Calculated properties

[r²SCAN] hexagonal Sn2Ti6P (P-62m): bulk modulus = 128 GPa
[r²SCAN] monoclinic CeTeO5 (C2/c): bulk modulus = 166 GPa
[r²SCAN] Y6OsO12 (R-3): bulk modulus = 154 GPa
[r²SCAN] orthorhombic Al2GaMn3 (Cmmm): bulk modulus = 100 GPa
[r²SCAN] trigonal Ag2EuLiP2 (P-3m1): bulk modulus = 72 GPa
[r²SCAN] hexagonal CrGe2 (P6222): bulk modulus = 66 GPa
[r2SCAN+rVV10] tetragonal In7MnAs8S32 (I-4): bulk modulus = 23 GPa
[r²SCAN] α-Mn2SiO4: bulk modulus = 130 GPa [measured: bulk modulus 128.8 GPa (olivine, single crystal, 298 K, adiabatic, Hill average of single-crystal constants, resonance)]
[r²SCAN] orthorhombic Ni3Si4 (Pnma): bulk modulus = 161 GPa
[r²SCAN] orthorhombic Zr6CdN4 (Cmcm): bulk modulus = 185 GPa
[r²SCAN] rhombohedral Zr7Sr2O16 (R-3): bulk modulus = 187 GPa
[r2SCAN+rVV10] trigonal SnNiCl6 (P-31c): bulk modulus = 21 GPa
[r2SCAN+U] monoclinic Nb2Cr3Fe3Li4O16 (Cm): bulk modulus = 152 GPa
[r²SCAN] CuGaGeS4 (I-4): bulk modulus = 52 GPa
[r²SCAN] Hf3Co8Ga (R3m): bulk modulus = 178 GPa
[r²SCAN] Co2Sn3 (C2/c): bulk modulus = 91 GPa
[r2SCAN+rVV10] TiNb2C2 (R-3m): bulk modulus = 241 GPa
[r2SCAN+rVV10] orthorhombic Al2Co3B2 (Cmmm): bulk modulus = 209 GPa
[r2SCAN+rVV10] ZnInPTe (R3m): bulk modulus = 61 GPa
[r2SCAN+U] Mg2TiO4 (Cmmm): bulk modulus = 129 GPa [measured: Mg2TiO4 (alloy, Fd-3m): bulk modulus 175 GPa (synchrotron XRD in diamond-anvil cell to 14.9 GPa)]
[r²SCAN] rhombohedral SnSb3 (R-3m): bulk modulus = 31 GPa
[r2SCAN+U+rVV10] 2H-AlAuO2 (P63/mmc): bulk modulus = 201 GPa
[r²SCAN] monoclinic RuLuSr2O6 (P21/c): bulk modulus = 156 GPa
[r2SCAN+U] trigonal Cr2Ga4O9 (P-3c1): bulk modulus = 235 GPa
[r2SCAN+rVV10] tetragonal In6Ba11O3 (I4/mcm): bulk modulus = 35 GPa
[r²SCAN] Lu2MoO6 (C2/c): bulk modulus = 138 GPa
[r²SCAN] trigonal CdMg2O3 (P-3m1): bulk modulus = 158 GPa
[r2SCAN+rVV10] gamma-MgH2 (Pbcn): bulk modulus = 52 GPa [measured: bulk modulus 44 GPa (295 K)]
[r²SCAN] trigonal Co4MnGe6 (P-3m1): bulk modulus = 101 GPa
[r2SCAN+U] triclinic Fe10O11 (P-1): bulk modulus = 164 GPa
[r²SCAN] orthorhombic Ni17Ca5Ge8 (Amm2): bulk modulus = 120 GPa
[r2SCAN+rVV10] tetragonal WSrO4: bulk modulus = 78 GPa [measured: bulk modulus 63 GPa (scheelite, powder, ADXRD in diamond-anvil cell)]